Simulation summary

lutetium tin selenide Lu₃SnSe₂ [Immm]
functional: phonons alone in r2SCAN, at 300 K
electron mean free path λ at room temperature (r2SCAN): 9.6 nm

cesium lead germanide Cs₂PbGe [I4₁cd]
functional: r²SCAN
volume: 44.3 A^3/atom

nickel disilicide [Fm3̄m]
functional: r²SCAN
volume: 13.0 A^3/atom
experimental value: volume 13.17 Å³/atom (diffraction)

vanadium(II) oxide [P6₃/mmc]
functional: r2SCANh
E_form: -2.50 eV atom⁻¹
experimental value: VO (Fm-3m): formation enthalpy -418 kJ/mol (298 K)

SnTe [P63mc]
functional: HSEsol
E_form: -0.26 eV atom⁻¹
experimental value: SnTe (Fm-3m): formation enthalpy -60.6 kJ/mol (give or take 0.043, at 298 K, by mass spectrometry of the vapour)

scandium zirconate [P1̄]
functional: r²SCAN
E_form: -3.79 eV atom⁻¹

Al1 Ga1 Ge2 Si4 Te2 [R3m]
functional: HSE06 with spin-orbit coupling where it matters, at 300 K
density of states effective mass for electrons mde with the HSE06 hybrid functional: 2.37 m_e

bismuth iron oxide Bi₃FeO₆ [Cmc2₁]
functional: r2SCAN+U
E_form: -1.39 eV atom⁻¹